Formula & Symmetry & System & experimental value & Theory & Remark & Atomic volume [Å³/atom] \\
\hline
BaSrCl4 & P4/mmm & - & - & PBEsol & - & 30 \\
trigonal intermetallic Ru₃NiGa₂ & P3̄m1 & - & - & BEEF-vdW & - & 14 \\
rhombohedral KNa₂YCl₆ (potassium sodium yttrium chloride) & R3 & -1.5% (0001) biaxial strain & - & HSE06 & - & 28 \\
tetragonal intermetallic Y₅Cu₄Ga & P4/mmm & - & - & PBEsol & - & 20 \\
3R-WS2 & R3m & - & volume = 17.74 Å³/atom (diffraction) & LDA & - & 17 \\
tetragonal intermetallic Co₄RhAl₅ & P4/mmm & - & - & r2SCAN & - & 12 \\
tetragonal Cd₄CsN₂As & P4/mmm & - & - & PET-MAD-S 1.6 (machine-learned potential) & - & 22 \\
tetragonal intermetallic Co₂TaAl & P4/mmm & - & - & PBEsol & - & 12 \\
orthorhombic RuPd₃Co₂Si₃ (ruthenium palladium cobalt silicide) & Amm2 & - & - & BEEF-vdW & doubtful & 13 \\
orthorhombic Zn₂SbPO₆ & Cmcm & - & - & PBEsol & - & 12 \\
rhombohedral Ba₃W₂O₉ (barium tungsten oxide) & R3̄m & - & Ba3W2O9 (R-3c): volume = 14.80 Å³/atom (diffraction) & PBEsol & - & 14 \\
orthorhombic intermetallic BaZn₂ & Imma & - & - & PBEsol & - & 24 \\
Pt2TeSe6 & P-31m & - & - & optB88-vdW & doubtful: it relaxed to a cell whose proportions differ from the given one's by over 8% & 24 \\
hexagonal Cd₄ZnGaN₂ (cadmium zinc gallium nitride) & P6̄m2 & - & - & HSE06 & - & 17 \\
tetragonal intermetallic TiW₂Al₅ & P4/mmm & uniaxially strained by -0.5% along [110] & - & r2SCAN & - & 15 \\
hexagonal intermetallic AgCu₇ & P6̄m2 & pressurized to 12 GPa & - & GFN1-xTB (tight binding) & - & 14 \\